In the lab, AgInO2 (R-3m) shows a highest zone-centre phonon of 614 cm⁻¹ (3-layer polytype, powder, Raman). At the LDA level, 3R-AgInO2 (remark: without LO-TO splitting) shows a top zone-centre optical mode of 626 1/cm. According to HSE06, a 2D sheet of WCrO6 has a computed minimum direct band gap of 2.534 eV. According to PBE, GeSnO2 [Cmc2_1] (on the lattice of CdSnO2) has a computed minimum direct band gap of 1.850 eV. At the MACE-MPA-0 (machine-learned potential) level, AgAu2Sn [Pmm2] shows a bulk modulus B0 of 81 GPa. At the PBEsol level, Ga2PSb [R3m] (+1% biaxial strain in the (0001) plane) shows a density of states N(E) averaged over approximately EF ± 0.2 eV of 0.054 states/eV per atom. According to PET-OMat-S (machine-learned potential), MgNi4S8 [R-3m] has an E_form of -0.38 eV atom⁻¹. At the r2SCAN level, Rb2PbCdI6 [P4/mmm] shows a computed energy gap of 0.52 eV. According to EAM (force field), MoFeCo3Cu3 [P-4m2] has a lowest zone-center optical phonon frequency (negative if imaginary) of 119.0 1/cm. At the PBEsol level, GaAlP2 [R3m] (+3.6% biaxial strain in the (0001) plane) shows a lowest zone-center optical phonon frequency (negative if imaginary) of 91.78 1/cm. At the r2SCAN level, GeSi13 [R3] shows a second-order elastic constant C13 of 41.48 GPa, a second-order elastic constant C33 of 203.0 GPa, a second-order elastic constant C44 of 61.91 GPa, a Poisson's ratio (Voigt–Reuss–Hill average) of 0.212, a Vickers hardness HV from an empirical formula of 10.26 GPa and an aggregate compressional wave velocity VP of 8.530 km/s. Experiment gives TaAl3 (I4/mmm) a density of 6.74 g/cm³ (tetragonal, theoretical density) and a = 3.842, c = 8.553 Å (D022). At the LDA level, D022 TaAl3 [I4/mmm] shows a mass density of 7.135 g/cm^3, an average nearest-neighbor distance of 2.686 Å, a lattice parameter a of 3.799 Å, a c of 8.446 Å and a mean Ta-site bond distance (CN = 12) of 2.789 Å. According to PBE, Mg2ZrTiO6 [P4/mmm] has an electron band mass of 0.26 mₑ. According to PBE, FeMn2CSn [P4/mmm] has a lattice parameter a of 3.876 Å, a c of 3.896 Å, a mass density of 8.411 g/cm^3 and an average nearest-neighbor distance of 2.101 Å. When Fe3Se4 (C2/m) is measured, b = 3.53 Å (diffraction, on the paper's own axes). When unstrained Fe3Se4 (monoclinic, pseudo NiAs type, C2/m) is measured, the density is 6.52 g/cm³ (powder, 293 K, X-ray density from cell, neutron diffraction). At the PBEsol level, Fe3Se4 [C2/m] (+0.8% biaxial strain in the (010) plane) shows a lattice parameter a of 11.98 Å, a lattice constant b of 3.395 Å, a c of 5.991 Å, a mass density of 7.378 g/cm^3, an average nearest-neighbor distance of 2.363 Å and a shortest center-to-vertex distance in the Se coordination polyhedron of 2.343 Å. At the PBEsol level, YZnGaO4 [R3m] (+0.8% biaxial strain in the (10-10) plane) shows a mean atomic volume of 12.3 Å³ per atom. At the SevenNet-l3i5 (machine-learned potential) level, TiTaMo6 [P4/mmm] (+3% uniaxial strain along [100]) shows a strain energy of 5.519 meV atom⁻¹ and a σ (uniaxial, tension positive) of 3.658 GPa. According to r2SCAN, ZrTi3N4 [Cmmm] (-1.6% biaxial strain in the (001) plane) has a computed energy gap of 0.00 eV. According to PBEsol, Ca3Pb [Pm-3m] has an avg. Fermi velocity vF of 2.458 10⁵ m/s. At the PET-OMat-S (machine-learned potential) level, TaNbC2 [P4/mmm] (-1% biaxial strain in the (110) plane) shows a mean atomic volume of 11.2 Å³ per atom. At the MACE-MPA-0 (machine-learned potential) level, NaSbS2 [R-3m] shows a lowest zone-center optical phonon frequency (negative if imaginary) of 52.89 1/cm. At the rigid-ion Morse (force field) level, MgAl2ZrO6 [R32] (at 3 GPa) shows a mean atomic volume of 9.4 Å³ per atom. According to LDA, La2GaAlS6 [C2/m] has an electron band mass of 0.43 mₑ. According to Stillinger-Weber (force field), CdHgSSe [P3m1] (+1.5% uniaxial strain along [11-20], other dimensions held) (remark: without LO-TO splitting) has a top zone-centre optical mode of 354 1/cm. According to SevenNet-0 (machine-learned potential), HfZrO4 [R-3m] has a mean atomic volume of 11.1 Å³ per atom. According to PET-OMAD-S (machine-learned potential), Zn [Fm-3m] has a second-order elastic constant C11 of 126.4 GPa, a second-order elastic constant C12 of 76.91 GPa and a second-order elastic constant C44 of -13.45 GPa. At the PBE level, HfSiW2O10 [Pmm2] (remark: doubtful) shows a density of states N(E) averaged over approximately EF ± 0.4 eV of 0.079 states/eV per atom. At the PBE+D3(BJ) level, HfTi4Se10 [P-3m1] (+0.8% biaxial strain in the (0001) plane) shows a mean atomic volume of 21.4 Å³ per atom. As measured, BN (hexagonal layered, P63/mmc) at ambient pressure has a band gap of 6.08 eV (two-photon excitation spectroscopy). At the B3LYP level, w-BN [P6_3mc] (at 8 GPa) shows a computed energy gap of 7.26 eV. At the PBEsol level, TiTaAlC [P-3m1] (P-3m1 order with 0% unlike pairs) shows a density of states N(E) averaged over approximately EF ± 0.4 eV of 0.318 states/eV per atom. At the PET-OMat-S (machine-learned potential) level, HS [F-43m] (remark: doubtful: it includes the strain energy of another functional's geometry) shows a total-energy difference E − E_P41212 of 951.4 meV atom⁻¹. According to PBE, antiperovskite Co3SnC (+1.2% biaxial strain in the (001) plane) has a computed energy gap of 0.00 eV. At the optB88-vdW level, ZrSSe [P-3m1] (at 2 GPa) shows a mean atomic volume of 23.2 Å³ per atom.